Simulation summary

At the DFT (r2SCAN) level, Co1 Ni3 Sn2 Y4 [Cm] shows an average volume per atom of 20 Å³ per atom.

At the DFT-PBEsol level, the (100) facet of BaZnO₂ (barium zincate) [Pna2₁] (6.3 Å film) shows a VBM depth below vacuum of 3.3 eV.

According to DFT (r2SCAN), a neutral As-on-In antisite (site 1 of 6) in In8P7As [Amm2] (32-atom cell, from the pure elements) has an E_form of 2.3 eV.

According to SevenNet-0 (machine-learned potential), Fe₂NiGa inverse Heusler alloy has a bulk modulus B of 146 GPa.

At the DFT (r2SCAN) level, the Co1 Fe1 Sb2 Ti2(110) surface [I4̄2d] (8.3 Å film) (remark: doubtful) shows an electron affinity χ of 4.0 eV.

At the DFT (LDA) level, the Ag2 Cu1(100) surface [P4/nmm] (9.9 Å film) shows a density of states within about 0.2 eV of the Fermi energy of 0.296 states/eV per atom.

According to rev-vdW-DF2, TaMo3Se8 [Pmm2] has a density of states within about 0.4 eV of the Fermi energy of 0.345 states/eV per atom.

According to DFT (r2SCAN), the Hf2 In1 Zn1(110) surface [P4/mmm] (6.4 Å film) has a work function of 3.9 eV.

At the optPBE-vdW level, a (110) surface slab of Co1 Se4 Ti2 (about 10 Å thick, with S for the outermost Se) shows a work function of 4.9 eV.

According to PET-OMAD-S (machine-learned potential), the Ir1 P1 Te1(001) surface [P2₁3] (9.0 Å film) has a surface formation energy of 1.2 J m⁻².

According to DFT-PBEsol, Co3 Fe1 Mn1 Ni1 Pd2 [C2/m] has a net spin moment of 1.5 μ_B/atom.

According to hybrid DFT (HSE06), the Ga2 Mg1 Pt1 Sr1(100) surface [Imm2] (4.4 Å film) has a calculated bandgap energy of 0.0 eV.

According to DFT (r2SCAN), neutral antisite nitrogen on the silicon sublattice in N1 Si3 Ti5 [P6₃/mcm] (36-atom cell) has an average displacement of first-nearest-neighbor atoms away from the defect site of -0.033 Å and a largest host-atom relaxation distance of 0.267 Å.

According to DFT (LDA), the Pt1 Ta1(110) surface [P4/nmm] (14.2 Å film) (remark: doubtful) has a density of states within about 0.2 eV of the Fermi energy of 0.658 states/eV per atom.

According to r²SCAN+D3(BJ)-ATM, the (010) surface of La2ScInO6 [P21/c] (8.5 Å film) has an electron affinity χ of 2.7 eV.

At the DFT (r2SCAN) level, cobalt on the palladium site (site 1 of 5) in Nb1 Pd14 Zn1 [P4/mmm] (1 in 28) shows an energy of substitution of 0.1 eV.

At the hybrid DFT (HSE06) level, germanium on the gallium site in Ga₂S₃ (gallium sesquisulfide) [I4₁md] (6.25% Ge) shows a calculated largest energy gap near the Fermi level of 1.588 eV, a calculated energy separation between the highest filled and lowest empty states of 0.999 eV, a total magnetization of the cell of 1 μB and a maximum local spin moment of 0.197 μB. Measurements on undoped Ga2S3 (monoclinic, Cc) find a band gap of 3.05 eV (single crystal, 300 K, thermoreflectance).

According to PBEsol+D3(BJ), the (10-11) surface of Li4CaSb2 [R-3m] (7.9 Å film) has an electron affinity χ of 1.9 eV.

According to HISS, the (010) surface of Mg3S2Se [Immm] (5.3 Å film) has a calculated bandgap energy of 3.9 eV.

According to HSE12s, Br1 I1 Nb1 Se2 [P1̄] has a calculated bandgap energy of 1.8 eV.

At the DFT (r2SCAN) level, Bi substituting for Sn (next to 1 Ge and 3 Sn) in Sn3Ge7Si2 [P3m1] (1 in 9) shows a density of states within about 0.4 eV of the Fermi energy of 0.202 states/eV per atom.

According to hybrid DFT (HSE06), the (100) surface of Cd2HgS3 [Cmc21] (12.4 Å film) has a surface formation energy of 0.4 J m⁻².

At the hybrid DFT (HSE06) level, Cs3 F1 H2 [Immm] shows an average volume per atom of 31 Å³ per atom.

According to SevenNet-l3i5 (machine-learned potential), InCrO2 [R-3m] has a C44 of 23.01 GPa, a polycrystalline Poisson's ratio ν (Hill average) of 0.304, a longitudinal sound velocity vl (polycrystalline) of 5.366 km s⁻¹, an isotropic aggregate VS of 2.845 km s⁻¹ and a Debye temperature from elastic wave velocities of 396.2 K.

According to hybrid DFT (HSE06), zinc on the germanium site in Co1 Ge2 Ni5 [Pbam] (1 in 8) (remark: doubtful: it includes the strain energy of another functional's geometry) has an energy of substitution of 0.3 eV.

At the HSEsol level, the (10-10) surface of WTi2O6 [P-31m] (4.3 Å film) (remark: doubtful: this k-mesh is coarse for a metal) shows a work function of 3.2 eV.

According to HSE12, germanium on the thallium site (8-fold site) in shandite-type Pd₃Tl₂S₂ (1 in 8) has a density of states within about 0.4 eV of the Fermi energy of 0.339 states/eV per atom.

At the DFT (r2SCAN) level, rhenium on the tin site in chalcopyrite cadmium tin phosphide (1 in 10) shows a total magnetization of the cell of 1 μB and a maximum local spin moment of 0.445 μB.

According to PET-OMat-S (machine-learned potential), Ni1 V1 [P4/nmm] has a lowest zone-center optical phonon frequency (negative if imaginary) of 184.8 cm-1.

According to mBEEF, the ordered HgSe₀.₅Te₀.₅(110) surface [Pmn2₁] (4.0 Å film) (remark: doubtful: it includes the strain energy of another functional's geometry) has a surface formation energy of 0.1 J m⁻².

At the OFR2 level, In7Te10 [R32] (remark: doubtful: it includes the strain energy of another functional's geometry) shows a heat of formation of -0.4 eV per atom.

At the DFT (r2SCAN) level, the (001) facet of Cs₂PuO₂Cl₄ (cesium plutonyl chloride) [C2/m] (11.8 Å film) shows a net spin moment of 0.2 μ_B/atom.